HLE17 gives PdSmKO3(100) (C2/m) (6.3 Å thick) a magnetization M of 0.83 μ_B/atom. PBEsol predicts that AlHf2N (R-3m) has a density of electronic states g(E) within roughly 0.4 eV on either side of the Fermi level of 0.346 states/eV per atom. PET-OMat-S (machine-learned potential) predicts that a niobium atom occupying a platinum lattice site in PtN2 (Pa-3) (1 in every 8 substituted) has a substitution energy E_sub of -0.55 eV. HSE06 gives NbTaSnO6(010) (Cm) (7.7 Å thick) an electron affinity χ of 3.04 eV. r2SCAN predicts that Sn4Au5Cu(110) (I4) (5.9 Å thick) has an average nearest-neighbor distance of 2.687 Å, a separation of the film's two opposite outermost atomic planes of 4.310 Å and a shortest interatomic contact of 2.554 Å. MN12-SX predicts that Hg3Pb3SeS5 (Cm) has a calculated band-gap energy of 1.60 eV. r2SCAN predicts that Pd6HfSc (P63/mmc) has a density of electronic states g(E) within roughly 0.4 eV on either side of the Fermi level of 0.421 states/eV per atom. r2SCAN predicts that a lead atom occupying a gallium lattice site in Ga2Cu2ScY (P-3m1) (1 in every 12 substituted) has a density of electronic states g(E) within roughly 0.4 eV on either side of the Fermi level of 0.472 states/eV per atom. HSEsol predicts that SnVMo2S8 (Imm2) has a magnetization M of 0.09 μ_B/atom. PBEsol predicts that scheelite-type TcCsO4(001) (7.0 Å thick) has an ionization energy of 7.29 eV. r²SCAN+D3(BJ) gives a sheet of TaScO4 (P2/m) (N = 3 layers) a calculated smallest direct gap of 4.017 eV. EAM (force field) gives Pt5PdW2 (C222) a GH of 32.74 GPa, an E_VRH of 93.54 GPa, a highest Gamma-point phonon wavenumber of the calculated cell of 180.0 cm^-1, a ΔH_mix relative to WPd3 (I4/mmm) and WPt3 (I4/mmm) of -6.032 meV atom⁻¹, a Poisson's ratio (Hill) of 0.429 and a polycrystalline longitudinal elastic wave velocity vl of 3.719 km/s. HISS predicts that a silver atom occupying a palladium lattice site (next to 6 Au, 2 Cr and 4 Pd) in Au2Pd3Cr (P2/m) (1 in every 12 substituted) has a density of electronic states g(E) within roughly 0.4 eV on either side of the Fermi level of 0.216 states/eV per atom, a M_tot per cell of 0.000 μB and a largest atomic spin magnetic moment of 3.703 μB. AM05 gives ZnCdGe2P2As2 (C2) (remark: doubtful: it includes the strain energy of another functional's geometry) an E_f of -0.11 eV per atom. PET-MAD-S 1.6 (machine-learned potential) gives InAuPd4 (C2/m) a volume of 16.1 A^3/atom. LDA gives a sheet of 1T-TiTe2 (N = 2 layers) a workfunction of 5.11 eV. When TiTe2 (1T-CdI2 type, P-3m1) is measured, the work function is 5.5 eV ((001) face, very-low-energy electron diffraction).